First-principles data

| Compound | Space group | Case | Functional | Remark | Result | experiment |
|---|---|---|---|---|---|---|
| LiOs₂O₆ | P321 | - | DFT (r2SCAN) | - | shear elastic modulus 130 GPa; E-modulus 325 GPa | - |
| TaPt₄ | I4/m | (231) facet | DFT (r2SCAN) | - | specific surface energy 2.0 J/m² | - |
| CuAl2-type diiron boride | - | - | DFT (r2SCAN) | - | average volume per atom 9 Å³/atom | volume = 9.24 Å³/atom (diffraction) |
| Ti3GeN2 | P63/mmc | - | DFT (PBEsol) | - | formation energy from the elements -1.5 eV/atom | - |
| Mg₁₆Co₁₅SnGe₁₆ | I4̄2m | - | DFT (PBEsol) | - | density 5.73 g/cm3; formation energy with respect to competing phases 39 meV atom⁻¹; electronic DOS g(EF) 0.57 per eV per atom | - |
| In₂Si₂O₇ (indium disilicate) | C2/m | - | DFT (r2SCAN) | - | density 5.01 g/cm3; formation energy with respect to competing phases -22 meV atom⁻¹; cohesive energy Ec 5.60 eV/atom | density = 5112 kg/m³ |
| CrP₃O₉ (chromium metaphosphate) | P6̄c2 | neutral Cr vacancy | r²SCAN+U | - | change in total supercell magnetisation on introducing a vacancy 0.08 Bohr magnetons | - |
| Lu₂MgNi₉ | R3m | (112̄0) facet | DFT (r2SCAN) | - | specific surface energy 2.1 J/m² | - |
| Cs₄MgBr₆ | R3̄c | neutral Mg vacancy | r²SCAN+rVV10 | - | change in total supercell magnetisation on introducing a vacancy 2 Bohr magnetons | - |
| UGaGe₂ | P4/mmm | - | DFT (r2SCAN) | - | bulk elastic modulus 87 GPa | - |
| Sc₈C₃N | R3̄m | interstitial Al | DFT (r2SCAN) | - | voltage for inserting one aluminum atom -0.68 V; excess volume of the cell with one added Al atom over the pristine cell 26.6 Å3; change in total magnetization of the cell upon insertion of one Al atom 1.71 Bohr magnetons | - |
| Rb₂HgSnSe₄ | I4̄2m | - | r²SCAN+rVV10 | - | calculated band gap Eg 1.9 eV | - |
| Mg7SiN6 | Ibam | - | DFT (r2SCAN) | - | density 2.96 g/cm3; formation energy with respect to competing phases 83 meV atom⁻¹; cohesive energy Ec 4.21 eV/atom | - |
| SrInBi | Pnma | - | r²SCAN+rVV10 | - | shear elastic modulus 13 GPa; E-modulus 34 GPa | - |
| PbCuF6 | P-1 | - | r²SCAN+rVV10 | - | formation energy from the elements -2.0 eV/atom | - |
| PdGa₈Ge₃Br₃₂ | C2/m | - | rev-vdW-DF2 | - | average volume per atom 32 Å³/atom | - |
| Sc₂MoO₆ | P321 | (101̄0) facet | HSE06, as a correction to r²SCAN+rVV10 | - | HSE06-calculated ionization energy (IE) 9.20 eV; electron affinity (EA) from the HSE06 hybrid functional 5.52 eV | - |
| Mg₈PdPt₂ | Immm | - | DFT (r2SCAN) | - | magnetic moment per atom 0.0 μB/atom | - |
| pyrite-type platinum diphosphide | - | - | r²SCAN+rVV10 | - | formation energy from the elements -0.8 eV/atom | - |
| CoSn₁₅Te₁₆ | P1 | - | r²SCAN+rVV10 | - | formation energy from the elements -0.2 eV/atom | - |
| Cu3Au-type Ni₃Sn | - | (110) facet, spin polarisation off | DFT (r2SCAN) | - | work function φ 4.2 eV | - |
| Sc₂NiSi₃ | Amm2 | - | DFT (r2SCAN) | - | formation energy from the elements -0.4 eV/atom | - |
| Sc₂Ni₂Ge₃ | Cmcm | - | DFT (r2SCAN) | - | formation energy from the elements -0.7 eV/atom | - |
| VBe₈Sn₃Si₄P₁₆ | I4̄ | - | HSEsol | - | density 3.21 g/cm3; formation energy with respect to competing phases 90 meV atom⁻¹ | - |
| MgPt2Al | Fm-3m | (110) surface | DFT (r2SCAN) | - | specific surface energy 1.2 J/m² | - |
| In₄As₃P | Pmm2 | interstitial Fe | r²SCAN+rVV10 | - | excess volume of the cell with one added Fe atom over the pristine cell 19.7 Å3; change in total magnetization of the cell upon insertion of one Fe atom 2.97 Bohr magnetons | - |
| ScTi₂N₂ | P3̄m1 | - | r²SCAN+rVV10 | - | formation energy from the elements -1.7 eV/atom | - |
| cubic lithium zinc antimonide | - | - | the Wannier-Mott model (on r²SCAN's masses and permittivity) | by the Wannier-Mott model | calculated binding energy of the exciton associated with the optical gap 0.00 eV | - |
| Cu₂GaSe₃ | Cc | - | r²SCAN+rVV10 | - | average volume per atom 21 Å³/atom | - |
| Ba2CaOsO6 | Fm-3m | u: 7.5, double counting: following, kelvin: 600 | r²SCAN+DMFT at 600 K with U = 7.5 eV, paramagnetic | - | DMFT bandgap Eg in the PM phase 0.0 eV; maximum single-axis long-lived local moment of the paramagnetic phase from DMFT 1.47 Bohr magnetons; highest DMFT-calculated instantaneous local moment along the quantization axis 2.08 Bohr magnetons | - |
| SrTiTeO₆ | P3̄1c | - | hybrid DFT (HSE06) | - | calculated band gap Eg 4.4 eV | - |
| HgCdTe₂ | R3m | interstitial C | r²SCAN+rVV10 | with the framework broken | binding energy of an extra carbon atom to the host lattice -4.97 eV | - |